compound; symmetry; case; functional; volume [Å³ per atom]; observed
YBa2TaO6; P4/mmm; at 12 GPa; DFT (PBE); 14; -
rock-salt PbSe; Fm-3m; at 4 GPa; DFT (PBE); 28; PbSe (Fm-3m) at ambient pressure: volume 28.71 Å³/atom (diffraction)
rock salt gallium mononitride; #225; -; PET-OMAD-S (machine-learned potential); 9; GaN (P63mc): volume 11.52 Å³/atom (diffraction)
tantalum(IV) carbide; #160; -; rev-vdW-DF2; 13; TaC (Fm-3m): volume 11.04 Å³/atom (diffraction)
stannite copper manganese tin selenide; #121; -; DFT (r2SCAN); 24; -
Pt₂CoIrSi₈ (platinum cobalt iridium silicide); #160; -; PET-OMat-S (machine-learned potential); 15; -
Zr₃Pb₃C₄Ge₂; #156; -; r²SCAN+rVV10; 20; -
Li₄MoCo₃P₄ (lithium molybdenum cobalt phosphide); #38; -; MACE-MPA-0 (machine-learned potential); 14; -
Li2CdPb; Fm-3m; -; DFT (r2SCAN); 20; volume 18.71 Å³/atom (diffraction)
wurtzite cadmium(II) selenide; -; +0.5% uniaxial strain along [0001]; PBEsol+D3(BJ); 27; unstrained CdSe (P63mc): volume 28.05 Å³/atom (diffraction)
Fe-Co-In-Al compound Fe₂Co₄InAl; #166; -; DFT (PBEsol); 12; -
PbSrHf₂O₆ (lead strontium hafnium oxide); #123; -; MACE-MPA-0 (machine-learned potential); 14; -
LaScTiBiO₆; #6; at 2 GPa; RPBE; 15; -
zinc-blende AlAs; F-43m; +1.2% uniaxial strain along [001]; DFT (PBE); 24; unstrained AlAs (F-43m): volume 22.67 Å³/atom (diffraction)
Al₂NP; #160; -; DFT (PBE); 15; -
ScZr₂TaO₈ (scandium zirconium tantalum oxide); #82; -; DFT (PBE); 11; -